First-principles data

Formula	Space group	experiment	Method	Remark	Highest zone-center phonon frequency [cm-1]
V3Ga3Al2	Pmmm	-	HSE	without LO-TO splitting	352
hexagonal B2Co3Sc	#191	-	GGA-PBEsol	without LO-TO splitting	690
monoclinic CdCu2SSe3Si	#8	-	GGA-PBEsol	without LO-TO splitting	456
orthorhombic PtSbTa5V	#25	-	SevenNet-l3i5 (machine-learned potential)	without LO-TO splitting	230
Au3Cu2	P-3m1	-	MACE-MPA-0 (machine-learned potential)	without LO-TO splitting	183
tetragonal CS2	#136	CS2 (Cmce): highest zone-centre phonon = 1530 cm⁻¹ (ATR infrared)	PET-OMAD-S+D3(BJ) (machine-learned potential)	doubtful: it relaxed to a cell whose proportions differ from the given one's by over 8%; without LO-TO splitting	1515
trigonal GaO3Si	#162	-	MACE-MPA-0 (machine-learned potential)	without LO-TO splitting	762
rhombohedral Lu6O12Ta	#148	-	MACE-MPA-0 (machine-learned potential)	without LO-TO splitting	730
trigonal ordered MgS0.125Se0.875	#156	-	SevenNet-0 (machine-learned potential)	without LO-TO splitting	327
monoclinic Ag5Sn3	#12	-	PET-OMAD-S (machine-learned potential)	without LO-TO splitting	157
orthorhombic KNaO6Ta2	#38	-	SevenNet-0 (machine-learned potential)	without LO-TO splitting	826
orthorhombic Ir2NbSb2Y	#31	-	PET-MAD-S 1.6 (machine-learned potential)	without LO-TO splitting	233